DFT results

Nb3Mo2CrN6 [C2/m]
functional: PBEsol
remark: not the ground state; doubtful
unit-cell parameter a: 12.30 Å
b-axis lattice constant: 2.851 Å
c-axis length: 7.488 Å
crystallographic density D<sub>x</sub>: 8.476 g/cm³
mean nearest-neighbor separation: 2.126 Å
angle between the a and c axes of the conventional cell: 115.2 °

HfNAt, P<sub>N</sub> in a sheet, 1 out of 8
functional: r2SCAN
unit-cell parameter a: 3.762 Å
b-axis lattice constant: 4.280 Å
thickness between the outermost atoms: 6.457 Å
average nearest-neighbor distance at the 4-coordinate dopant site: 2.479 Å
relative variation of the area per atom: 3.931 %

Sc2CrH6 [Fm-3m], Mo substituting for Cr, 1 in 4
functional: r2SCAN
unit-cell parameter a: 6.599 Å
average nearest-neighbor distance at the 6-coordinate dopant site: 1.797 Å
per-atom volume change ΔV/V<sub>0</sub>: 2.747 %

BaMgGa [P4/nmm], Si<sub>Ga</sub>, 1 out of 8
functional: r2SCAN
unit-cell parameter a: 4.755 Å
c-axis length: 8.026 Å
average nearest-neighbor distance at the 4-coordinate dopant site: 2.817 Å
per-atom volume change ΔV/V<sub>0</sub>: -0.967 %

Na2PdCl6 [R-3]
functional: HSE06+D3
unit-cell parameter a: 6.699 Å
c-axis length: 16.48 Å
crystallographic density D<sub>x</sub>: 2.839 g/cm³
mean nearest-neighbor separation: 2.418 Å
average interlayer distance d: 5.494 Å

In<sub>5</sub>Ga<sub>3</sub>P<sub>8</sub> [Cm], Te<sub>P</sub> (site 5 of 8), 1 out of 24
functional: r2SCAN
unit-cell parameter a: 7.089 Å
b-axis lattice constant: 4.083 Å
c-axis length: 26.84 Å
average nearest-neighbor distance at the 4-coordinate dopant site: 2.848 Å
per-atom volume change ΔV/V<sub>0</sub>: 2.201 %

Sr<sub>3</sub>TaAl<sub>2</sub>O<sub>9</sub> [P-3m1], Ba<sub>Sr</sub> (site 2 of 2), 1 out of 9
functional: r2SCAN
unit-cell parameter a: 5.474 Å
c-axis length: 6.736 Å
average nearest-neighbor distance at the 12-coordinate dopant site: 2.780 Å
per-atom volume change ΔV/V<sub>0</sub>: 0.923 %

WZnAl<sub>2</sub> [I-4m2], Ta<sub>W</sub>, 1 out of 9
functional: r2SCAN
unit-cell parameter a: 3.709 Å
c-axis length: 8.486 Å
average nearest-neighbor distance at the 12-coordinate dopant site: 2.764 Å
per-atom volume change ΔV/V<sub>0</sub>: 0.697 %

Ba4GaTaO8 [Cmmm], Rb substituting for Ba (site 1 of 2), 8.33% Rb
functional: r2SCAN
unit-cell parameter a: 5.743 Å
b-axis lattice constant: 13.33 Å
c-axis length: 5.744 Å
average nearest-neighbor distance at the 9-coordinate dopant site: 2.920 Å
per-atom volume change ΔV/V<sub>0</sub>: 0.192 %

CuZnBi, two-dimensional structure
functional: r2SCAN
unit-cell parameter a: 3.227 Å
b-axis lattice constant: 3.898 Å
thickness between the outermost atoms: 6.404 Å

Ba<sub>3</sub>Pb<sub>5</sub> [Cmcm]
functional: r2SCAN
unit-cell parameter a: 11.29 Å
b-axis lattice constant: 9.233 Å
c-axis length: 11.47 Å
crystallographic density D<sub>x</sub>: 8.044 g/cm³
mean nearest-neighbor separation: 3.333 Å
minimum interatomic distance: 3.166 Å
experimental value: a = 11.154, b = 9.053, c = 11.38 Å (on the paper's own axes), density 8.39 g/cm³ (Pu3Pd5 type, X-ray diffraction)

alpha-vanadia, Ir<sub>V</sub>, 1 out of 8
functional: r2SCAN
unit-cell parameter a: 3.562 Å
b-axis lattice constant: 11.80 Å
c-axis length: 4.198 Å
average nearest-neighbor distance at the 5-coordinate dopant site: 1.924 Å
per-atom volume change ΔV/V<sub>0</sub>: -1.076 %